At the DFT-r2SCAN level, the holmium platinum boride Ho2Pt6B in R-3m shows an E_form of -1.09 eV atom⁻¹.
According to DFT-r2SCAN, CdZnAlSbTe2 in Cm has an E_form of -0.45 eV atom⁻¹.
At the DFT-r2SCAN level, the scandium aluminum boride Sc2AlB6 in Pbam shows a G-modulus of 181 GPa and a Young's modulus of elasticity of 416 GPa.
At the PBEsol with the coupling to phonons level, the hafnium zirconium nitride Hf2ZrN in P63/mmc shows an electronic specific heat coefficient γ of 32.02 mJ/(mol K²).
At the DFT-r2SCAN level, cubic scandium oxide shows a total (electronic + ionic) dielectric constant of 15.6. As measured, it has a static permittivity of 14.
According to the bands' velocities (r²SCAN, with PBEsol's spin-orbit correction), TaSiAs in P4/nmm has a plasma frequency ωp (r²SCAN, with any spin-orbit correction) of 2.22 eV.
At the DFT-r2SCAN level, La4Ga2Sn5 intermetallic in P2/m shows a total magnetic moment per atom of 0.00 μB per atom.
At the DFT-HSE06 level, rubidium lanthanum tungstate (RbLaW2O8) in C2/m shows an E_form of -2.57 eV atom⁻¹.